compound, space group, case, method, remark, computed band gap [eV], experimental value
La2FeAlO6, I4/m, -, PBEsol+DMFT, not the ground state, 2.95, -
PtTe2, I4/mmm, -, DFT-HSE06, -, 0.00, "PtTe2 (1T monolayer, P-3m1): band gap 0.51 eV (monolayer, film, scanning tunneling spectroscopy)"
tetragonal AlN (aluminum nitride), No. 136, -, DFT-HSE06, -, 5.22, "AlN (wurtzite, P63mc): band gap 6.2 eV (298 K)"
Cs5CuO2Te, P4/mmm, at 1 GPa, TPSSh, -, 1.81, -
rhombohedral CdHg₃S₂Te₂, No. 160, -, DFT-HSE06, -, 0.00, -
tetragonal CuInTe₂ (copper indium telluride), No. 122, "-1.5% equibiaxial strain in (110), other strain components zero", revM06, -, 2.58, "CuInTe2 (chalcopyrite, I-42d): band gap 0.94 eV (single crystal, 1.1e+17 carriers per cm³, 300 K, p-type, as-grown with slight In excess, optical absorption)"
cubic Cs₂NaSbBr₆, No. 225, -, WC, -, 2.40, -
Ir2CuZn3, Cmmm, on the lattice of Ir2AuZn3, DFT (LDA), -, 0.00, -